Simulation summary

Calculations on InAs in Pa-3 with GAM (remark: without LO-TO splitting) yield a highest optical phonon frequency at Γ of 187 cm^-1. Measurements on InAs (zinc blende, F-43m) find a highest zone-centre phonon of 217.3 cm⁻¹ (300 K, Raman).

With rev-vdW-DF2, we obtain for α-Pt₂Si (remark: without LO-TO splitting) a highest optical phonon frequency at Γ of 336 cm^-1.

Calculations on CrB-type YSi in Cmcm (-4.5% uniaxial strain along [010], other dimensions held) with DFT-PBEsol (remark: without LO-TO splitting) yield a highest optical phonon frequency at Γ of 378 cm^-1.

With DFT-PBEsol, we obtain for rhombohedral Ge₉Sn₅ in R3m (remark: without LO-TO splitting) a highest optical phonon frequency at Γ of 260 cm^-1.